DFT results

1. Al6Ge5 (space group R-3c): Boltzmann equation in the hybrid HSE06 off-diagonal fraction κ_OD/κ_L at 300 K from phonon Boltzmann transport at the HSE06 level 4.33 %, max-to-min anisotropy ratio of the phonon thermal conductivity at 300 K from HSE06 BTE calculations 1.16, HSE06 Boltzmann-transport lattice thermal conductivity κ_l along the poorest-conducting direction at 300 K 6.07 W/(m K), average frequency-normalised phonon broadening at 300 K at the HSE06 level 2.0 %, average lattice thermal conductivity at 300 K (HSE06) 6.39 W/(m K)
2. orthorhombic Sc(TeO₃)F (space group Pnna): DFT (r2SCAN) V/N 14.8 A^3/atom [lab value: volume 14.60 Å³/atom (293 K, diffraction)]
3. orthorhombic Ca₂Ni₂Cu(131) slab (space group Cmce), NSP calculation: r2SCAN+rVV10 surface energy per unit area 1.17 J/m^2
4. orthorhombic Ti₂P (space group Pnma): DFT (r2SCAN) density 4.77 g/cm^3, decomposition energy (negative if stable) -20 meV per atom, E_coh 5.42 eV/atom, DOS at E_F 0.80 per eV per atom [lab value: Ti2P (phase not stated): density 4.67 g/cm³ (X-ray)]
5. orthorhombic silicon monotelluride (space group Pnma): r2SCAN+rVV10 shear modulus 13 GPa, elastic modulus (E) 34 GPa
6. monoclinic Mg₃Ag₆Zn (space group P2₁/m): DFT (r2SCAN) B_0 81 GPa
7. perovskite YTiO₃ (space group Pnma): r2SCAN+U maximum local magnetic moment 0.68 Bohr magnetons, magnetization 0.20 T, ferromagnetic stabilization energy relative to the lowest competing magnetic order 5 meV per magnetic atom [lab value: ordered moment 0.77 μB (powder, for Ti, low temperature, neutron diffraction), saturation moment per atom 0.16 μB (orthorhombic GdFeO3-type perovskite, single crystal, magnetometry)]
8. YCo3Ni2 (space group Cmmm): DFT (r2SCAN) enthalpy of formation -0.14 eV/atom
9. Bi3VO7 (space group P-1): r2SCAN+rVV10 shear modulus 31 GPa, elastic modulus (E) 75 GPa
10. orthorhombic Ag₂HgSI₂ (space group Cmc2₁): rev-vdW-DF2 enthalpy of formation -0.19 eV/atom
11. orthorhombic BiSbSe₃ (space group Pnma): HSE06+D3 calculated direct gap E_g^dir 1.27 eV, density 7.25 g/cm^3, decomposition energy (negative if stable) -2 meV per atom
12. monoclinic Pb₃GeO₅ (space group P2₁): Boltzmann equation in the hybrid HSE06 off-diagonal fraction κ_OD/κ_L at 300 K from phonon Boltzmann transport at the HSE06 level 39.93 %, max-to-min anisotropy ratio of the phonon thermal conductivity at 300 K from HSE06 BTE calculations 1.33, κ_L along the lowest-κ_L direction (HSE06, 300 K) 0.665 W/(m K), average phonon broadening relative to mode frequency at 300 K from the BTE with the HSE06 hybrid functional 7.61 %, HSE06-BTE ⟨κ_l⟩ at 300 K 0.74 W/(m K)
13. tetragonal Zn₂SiS₄ (space group I4̄): hybrid DFT (HSE06) net spin moment 0.00 Bohr magnetons per atom
14. monoclinic In₃Te₄ (space group C2/m): DFT (r2SCAN) net spin moment 0.00 Bohr magnetons per atom
15. erniggliite (Tl₂SnAs₂S₆): hybrid DFT (HSE06) smallest HSE06 direct gap between the first and second conduction bands near the band edge (up to 5 eV) 1.19 eV, average effective mass of the heavier carrier (HSE06) 0.942 m₀
16. tetragonal Ti₄N₅ (space group I4/m): r2SCAN with the coupling to phonons electronic heat capacity coefficient γ_el (r2SCAN functional) 9.32 mJ/(mol K²)
17. tetragonal ScCu₂(211) slab (space group I4/mmm): DFT (r2SCAN) E_vac − E_F 3.44 eV
18. orthorhombic La₂ZrO₅(101) slab (space group Pnma): DFT (r2SCAN) ionization potential 5.21 eV
19. orthorhombic BeHfTe (space group Cmcm): Ziman's formula (on r2SCAN's electron-phonon coupling, with PBEsol's spin-orbit correction) temperature coefficient of the phonon-limited resistivity at 300 K (r2SCAN, with any spin-orbit correction) 0.383 % per K
20. trigonal RbScMo₂O₈(101̄2) slab (space group P3̄m1): r2SCAN+rVV10 surface energy per unit area 0.41 J/m^2
21. monoclinic ZrNbO₄ (space group C2/m): G₀W₀@r2SCAN G0W0 onset of fast impact ionisation for electrons 5.69 eV, calculated G₀W₀ bandgap E_g entering the impact ionisation rates 1.19 eV, one-shot GW lifetime of electrons 15 eV above the bottom of the conduction band 0.97 fs
22. tetragonal GaAlP₂ (space group P4̄m2): ensemble Monte Carlo (on r2SCAN's valleys corrected by HSE06) relative decrease in electron velocity between the peak-velocity field and twice that field at 600 K 11 %, peak drift velocity v_p of electrons at 600 K 0.838 10⁷ cm/s, E-field to attain 90% of max. electron velocity (600 K) 120 kV/cm, Monte Carlo electron mobility along the field at 600 K 93 cm²/Vs, electron ⟨E⟩ at 100 kV/cm, 600 K 0.139 eV, electron ⟨v⟩ over the first 50 nm travelled at F = 100 kV/cm and T = 600 K 0.68 10⁷ cm/s
23. orthorhombic YPdGa (space group Pnma): DFT (r2SCAN) lowest optical phonon frequency at Γ 57 cm^-1, highest zone-centre vibrational wavenumber excluding the longitudinal-optical (LO) shift 208 cm^-1
24. orthorhombic Au₃In (space group Pmmn): DFT (r2SCAN) √⟨v_F²⟩ 12.75 10⁵ m/s, unscreened plasma frequency along a 8.86 eV, plasma energy along the b direction 7.77 eV, c-axis plasma frequency 7.68 eV
25. triclinic Y₄Zr₃O₁₂ (space group P1̄): hybrid DFT (HSE06) calculated bandgap 5.83 eV
26. anti-Ruddlesden-Popper Ca₄Sb₂O: DFT (r2SCAN) density 3.90 g/cm^3, decomposition energy (negative if stable) -71 meV per atom, E_coh 4.18 eV/atom
27. orthorhombic AgHgTeF (space group Pmma): DFT (r2SCAN) V/N 24.2 A^3/atom
28. cubic LiMgPtGe (space group F4̄3m): DFT (PBEsol) density 8.39 g/cm^3, decomposition energy (negative if stable) -15 meV per atom, DOS at E_F 0.30 per eV per atom
29. tetragonal Ti₄CoSb₂ (space group I4/mcm): r2SCAN+rVV10 density 6.44 g/cm^3, decomposition energy (negative if stable) 55 meV per atom, E_coh 4.83 eV/atom, DOS at E_F 0.45 per eV per atom
30. tetragonal CuGaSnS₄ (space group I4̄), temperature: 300: DFT (PBEsol) maximum directional κ_lat at T = 300 K from the phonon BTE with PBEsol force constants 11.16 W/(m K), average lattice thermal conductivity of the isotopically pure crystal at 300 K (BTE, PBEsol) 9.37 W/(m K), 4ph share of the total scattering rate of heat-carrying phonons in a PBEsol phonon BTE calculation at 300 K 15.3 %, PBEsol BTE phonon MFP at 50% thermal conductivity accumulation at 300 K 118.5 nm, PBEsol lattice thermal conductivity κ_a at T = 300 K from the Peierls–Boltzmann equation 8.10 W/(m K), κ_ph,b (300 K, PBEsol BTE) 8.10 W/(m K)
31. orthorhombic Hf₄CN(110) slab (space group Imma): DFT (r2SCAN) E_vac − E_F 3.69 eV
32. rhombohedral Sc₃GaO₆ (space group R3̄): DD-r2SCANH with spin-orbit coupling calculated bandgap 7.30 eV